Calculated properties

BaSr3Ce2O6 [#5] by SevenNet-l3i5 (machine-learned potential) => shear modulus (Hill average) 44.94 GPa, Young's modulus (Hill average) 115.2 GPa, Poisson's ratio (Hill average) 0.281, longitudinal speed of sound in a polycrystal 4.919 km/s, transverse speed of sound in a polycrystal 2.713 km/s, elastic Debye temperature 346.1 K
ZrTiPt10P2 [#139] by PET-MAD-S 1.6 (machine-learned potential) => shear modulus (Hill average) 68.28 GPa, Young's modulus (Hill average) 183.4 GPa, elastic constant C11 323.6 GPa, elastic constant C12 118.2 GPa, elastic constant C13 137.6 GPa, elastic constant C33 319.7 GPa
SrCa4MgSe6 [#12] by SevenNet-0+D3(BJ) (machine-learned potential) => shear modulus (Hill average) 27.33 GPa, Young's modulus (Hill average) 69.95 GPa, Poisson's ratio (Hill average) 0.280, longitudinal speed of sound in a polycrystal 4.665 km/s, transverse speed of sound in a polycrystal 2.580 km/s, elastic Debye temperature 292.1 K
Ru3Ge [#194] by MACE-MPA-0 (machine-learned potential) => shear modulus (Hill average) 58.97 GPa, Young's modulus (Hill average) 165.0 GPa, elastic constant C11 363.9 GPa, elastic constant C12 233.3 GPa, elastic constant C13 212.3 GPa, elastic constant C33 417.1 GPa
Pd10AlGaAs2 [#139] by SevenNet-l3i5 (machine-learned potential) => shear modulus (Hill average) 48.21 GPa, Young's modulus (Hill average) 131.0 GPa, elastic constant C11 216.7 GPa, elastic constant C12 104.3 GPa, elastic constant C13 138.5 GPa, elastic constant C33 200.6 GPa
Be4MgTe5 [#119] by GFN1-xTB (tight binding) => shear modulus (Hill average) 48.04 GPa, Young's modulus (Hill average) 121.5 GPa, elastic constant C11 160.9 GPa, elastic constant C12 31.12 GPa, elastic constant C13 63.50 GPa, elastic constant C33 136.7 GPa
La2CrAlO6 [#123], on the lattice of Ac2CrAlO6 by HSE06 hybrid DFT => shear modulus (Hill average) 115.3 GPa, Young's modulus (Hill average) 281.0 GPa, elastic constant C11 324.2 GPa, elastic constant C12 86.33 GPa, elastic constant C13 89.29 GPa, elastic constant C33 320.4 GPa
AlSiSb [#164] by MACE-MPA-0 (machine-learned potential) => shear modulus (Hill average) 20.77 GPa, Young's modulus (Hill average) 55.57 GPa, elastic constant C11 87.68 GPa, elastic constant C12 40.80 GPa, elastic constant C13 39.99 GPa, elastic constant C33 97.59 GPa
KHg2F5 [#71] by PET-MAD-S 1.6 (machine-learned potential) => shear modulus (Hill average) 12.74 GPa, Young's modulus (Hill average) 35.38 GPa, Poisson's ratio (Hill average) 0.388, longitudinal speed of sound in a polycrystal 3.118 km/s, transverse speed of sound in a polycrystal 1.334 km/s, elastic Debye temperature 179.9 K
Ni2CuAl5 [#3] by SevenNet-l3i5 (machine-learned potential) => shear modulus (Hill average) 41.44 GPa, Young's modulus (Hill average) 112.9 GPa, Poisson's ratio (Hill average) 0.362, longitudinal speed of sound in a polycrystal 6.248 km/s, transverse speed of sound in a polycrystal 2.909 km/s, elastic Debye temperature 410.8 K
LiNbIrAl [#111] by PET-OMat-S (machine-learned potential) => shear modulus (Hill average) 79.07 GPa, Young's modulus (Hill average) 202.8 GPa, highest zone-centre vibration of the computed cell 470.2 cm⁻¹, energy relative to the F-43m order 133.4 meV/atom, Poisson's ratio (Hill average) 0.282, longitudinal speed of sound in a polycrystal 5.426 km/s
Mg5HgS4Te2 [#156] by MACE-MPA-0+D3(BJ) (machine-learned potential) => shear modulus (Hill average) 11.09 GPa, Young's modulus (Hill average) 30.82 GPa, elastic constant C11 63.81 GPa, elastic constant C12 40.91 GPa, elastic constant C13 33.92 GPa, elastic constant C33 72.22 GPa
Sr3Fe2O4Br2 [#139] by PET-OMat-S (machine-learned potential) => shear modulus (Hill average) 23.43 GPa, Young's modulus (Hill average) 58.17 GPa, elastic constant C11 128.8 GPa, elastic constant C12 69.12 GPa, elastic constant C13 12.47 GPa, elastic constant C33 24.24 GPa
B6P2AsSb3 [#156] by r2SCAN meta-GGA => shear modulus (Hill average) 113.4 GPa, Young's modulus (Hill average) 261.4 GPa, elastic constant C11 286.9 GPa, elastic constant C12 51.09 GPa, elastic constant C13 25.86 GPa
La2NiGa4Ge2 [I4/mmm] by MACE-MPA-0 (machine-learned potential) => shear modulus (Hill average) 37.81 GPa, Young's modulus (Hill average) 95.03 GPa, elastic constant C11 113.7 GPa, elastic constant C12 48.00 GPa, elastic constant C13 34.31 GPa, elastic constant C33 125.4 GPa
wurtzite zinc(II) sulfide by DFT (PBEsol) => shear modulus (Hill average) 34.01 GPa, Young's modulus (Hill average) 89.22 GPa, elastic constant C11 126.6 GPa, elastic constant C12 60.07 GPa, elastic constant C13 46.67 GPa [measured: shear modulus = 33.3 GPa (single crystal), Young's modulus = 87.3 GPa (single crystal), C11 = 131.2 GPa, C12 = 59 GPa (single crystal, ultrasonic), C13 = 50.9 GPa]